Simulation summary

When SnCaO3 (R-3) is measured, the band gap is 4.4 eV (powder, optical absorption). SnCaO₃ (space group R3̄) was studied in PBEsol+U, where its calculated maximum gap around the Fermi energy equals 3.019 eV and its calculated energy gap between occupied and unoccupied states equals 3.019 eV.
Within DFT-HSE06, Rh₂SrP₂ (space group P3₂21) is found to have a calculated maximum gap around the Fermi energy of 0.444 eV and a calculated energy gap between occupied and unoccupied states of 0.444 eV.
Rb3NiO2 (space group P42/mnm) was studied in DFT-r2SCAN, where its calculated maximum gap around the Fermi energy equals 0.746 eV and its calculated energy gap between occupied and unoccupied states equals 0.746 eV.
Nb replacing Zr (NbZr) (site 1 of 2) in TiZr₂SiO₈ (space group Cmm2) (1 of 8 replaced) was studied in TM (remark: doubtful), where its calculated maximum gap around the Fermi energy equals 1.560 eV.
Within DFT-HSE06, Si replacing Al (SiAl) in AlCuI₄ (space group I4̄) (1 of 5 replaced) is found to have a calculated maximum gap around the Fermi energy of 1.618 eV, a calculated energy gap between occupied and unoccupied states of 0.869 eV, a total spin magnetic moment of the cell of 1 μB and a maximum site-projected spin moment of 0.214 μB.
Within DFT-HSE06, a neutral vacancy on the Fr sublattice (VFr) (8-fold site) in Fr₂AsP₂ (space group Fmmm) (periodic cell with 30 atoms) is found to have a calculated maximum gap around the Fermi energy of 0.987 eV, a total spin magnetic moment of the cell of 1 μB and a maximum site-projected spin moment of 0.058 μB.
Within rev-vdW-DF2, a neutral vacancy on the Cd sublattice (VCd) in SnCdSiO₅ (space group C2/c) (periodic cell with 48 atoms) is found to have a calculated maximum gap around the Fermi energy of 2.357 eV and a calculated energy gap between occupied and unoccupied states of 0.168 eV.
As replacing Se (AsSe) in ordered Cd₀.₂₅Zn₀.₇₅S₀.₇₅Se₀.₂₅ (space group Pmm2) (1 of 4 replaced) was studied in DFT-r2SCAN, where its calculated maximum gap around the Fermi energy equals 1.509 eV and its calculated energy gap between occupied and unoccupied states equals 0.000 eV.